{"compound": "MgYSn2", "space_group": "P4/mmm", "method": "optB88-vdW", "V/N [Å^3/atom]": 25.8}
{"compound": "Na2S", "space_group": "P42/mnm", "method": "DFT (PBEsol)", "V/N [Å^3/atom]": 27.0, "expt.": "Na2S (Fm-3m): volume = 23.39 Å³/atom (diffraction)"}
{"compound": "Mn3FeNi2", "space_group": "P4/mmm", "system": "ε_biax = -3% in the (110) plane", "method": "MEAM (force field)", "V/N [Å^3/atom]": 11.4}
{"compound": "SrAg2O2", "space_group": "P-3m1", "method": "r2SCAN meta-GGA", "V/N [Å^3/atom]": 15.8}
{"compound": "TiAg2", "space_group": "P6/mmm", "method": "EAM (force field)", "V/N [Å^3/atom]": 17.8}
{"compound": "Cs5AgCl4", "space_group": "I4/mmm", "method": "r2SCAN meta-GGA", "V/N [Å^3/atom]": 44.9}
{"compound": "TiPtIn", "space_group": "P63/mmc", "method": "DFT-LDA", "V/N [Å^3/atom]": 16.6}
{"compound": "rhombohedral BN", "system": "at p = 1.5 GPa", "method": "rev-vdW-DF2", "V/N [Å^3/atom]": 8.5, "expt.": "BN (F-43m) at ambient pressure: volume = 5.91 Å³/atom (diffraction)"}
{"compound": "AuCu", "space_group": "Pmma", "method": "DFT (PBEsol)", "V/N [Å^3/atom]": 14.2, "expt.": "AuCu (P4/mmm): volume = 14.39 Å³/atom (diffraction)"}
{"compound": "GeSi3", "space_group": "Cc", "system": "ε_[100] = +1.5%, uniaxial", "method": "GFN1-xTB (tight binding)", "V/N [Å^3/atom]": 20.9}
{"compound": "InAs", "space_group": "P4/nmm", "method": "r²SCAN+rVV10", "V/N [Å^3/atom]": 24.2, "expt.": "InAs (F-43m): volume = 27.79 Å³/atom (diffraction)"}
{"compound": "CuAu2SbSe4", "space_group": "I-4", "method": "r2SCAN meta-GGA", "V/N [Å^3/atom]": 25.4}
{"compound": "Sm2Rh6BC", "space_group": "Fm-3m", "method": "PET-OMat-S (machine-learned potential)", "V/N [Å^3/atom]": 15.0}
{"compound": "Bi2Sb2S3Te3", "space_group": "R-3m", "method": "DFT-LDA", "V/N [Å^3/atom]": 27.5}
{"compound": "AuCu5", "space_group": "P-62m", "method": "r²SCAN+SOC", "V/N [Å^3/atom]": 12.5}
{"compound": "CaBiN", "space_group": "Pmmn", "method": "DFT (PBEsol)", "V/N [Å^3/atom]": 21.1}